Calculated properties

GFN1-xTB (tight binding) run on Al4SbAs3 (space group No. 215), +0.75% biaxial strain parallel to (001) finished: volume = 22.7 Å3/atom
PET-OMAD-S (machine-learned potential) run on TaNbP2 (space group No. 187) finished: G_VRH = 52.11 GPa, modulus of elasticity (Hill average) = 142.3 GPa, elastic constant C11 = 217.3 GPa, elastic constant C12 = 129.9 GPa, elastic constant C13 = 171.5 GPa, elastic constant C33 = 238.0 GPa
HSE06@PBE run on Pb2MoO5 (space group No. 12) finished: calculated electronic band gap = 3.86 eV [measured: band gap = 4.25 eV (single crystal, optical absorption edge)]
r2SCAN meta-GGA run on Mn4O3S3 (space group No. 155), -1.5% biaxial strain parallel to (0001) finished: magnetic moment per atom = 0.00 μB per atom